Simulation summary

Mn3Al2Si3O12 (Ia-3d)
functional: r2SCAN+U, Reuss's bound at 300 K
bulk modulus: 171 GPa
experiment: bulk modulus = 174.2 GPa (spessartine)

chromite (FeCr2O4)
functional: MS2
bulk modulus: 192 GPa
experiment: bulk modulus = 203.3 GPa (chromite, spinel, single crystal, 298 K, adiabatic)

delta-tungsten monocarbide
functional: B3LYP
bulk modulus: 391 GPa
experiment: bulk modulus = 421 GPa

ZnWO4 (P2/c)
functional: HSE06
bulk modulus: 147 GPa
experiment: bulk modulus = 145 GPa (wolframite, powder, high-pressure x-ray diffraction)

pseudobrookite magnesium dititanate
functional: PET-OMAD, Reuss's bound at 300 K, on a structure that the potential relaxed and DFT didn't
bulk modulus: 161 GPa
experiment: bulk modulus = 158 GPa (karrooite (pseudobrookite type), disordered cations, K' fixed at 4, high-pressure X-ray diffraction)

hexagonal Eu9MgB20O41S2 (No. 176)
functional: r2SCAN, Reuss's bound at 300 K
bulk modulus: 131 GPa

α-titanium (No. 194)
functional: r2SCANh
bulk modulus: 124 GPa
experiment: bulk modulus = 108 GPa (hcp)

antifluorite diberyllium boride
functional: RPBE
bulk modulus: 142 GPa
experiment: bulk modulus = 152 GPa (ceramic, contains BeO and BeB2 impurities, some porosity)